Computed values

Within GGA-PBE, K2NiPtF6 (Fm-3m) is found to have a formation energy from the elements of -1.87 eV/atom.

Ra5O(O2)F6 (Cm) was studied in r2SCAN+rVV10, where its formation energy from the elements equals -3.42 eV/atom.

Within r²SCAN, MnCuAu (Pnma) is found to have a formation energy from the elements of -0.18 eV/atom.

Within GGA-PBE, LiCoNi3Si3 (R3) is found to have a formation energy from the elements of -0.54 eV/atom.

Within r²SCAN, Rb8LaFe (P-3m1) is found to have a formation energy from the elements of 0.10 eV/atom.

Experiment gives Fe2O3 (hematite, R-3c) a formation enthalpy of -196.5 kcal/mol, or -1.704 eV/atom (298 K). Within r2SCAN+U, Fe2O3 (Pmma) is found to have a formation energy from the elements of -1.62 eV/atom.

RbNaO (P4/nmm) was studied in GGA-PBEsol, where its formation energy from the elements equals -1.09 eV/atom.

Within r²SCAN, Th2Pd2Sn (Immm) is found to have a formation energy from the elements of -0.80 eV/atom.

Fe(OH)F2 (I41/amd) was studied in r2SCAN+U, where its formation energy from the elements equals -2.00 eV/atom.

LiHfPdTl (F-43m) was studied in r2SCAN+rVV10, where its formation energy from the elements equals -0.39 eV/atom.

perovskite DyNiO3 (Pnma) was studied in GGA-PBE, where its formation energy from the elements equals -2.19 eV/atom.

When TlCu2Se2 (I4/mmm) is measured, the formation enthalpy is -118.6 kJ/mol (298 K, EMF of cells with a Cu+ solid electrolyte). TlCu2Se2 (I4/mmm) was studied in HSEsol, where its formation energy from the elements equals -0.30 eV/atom.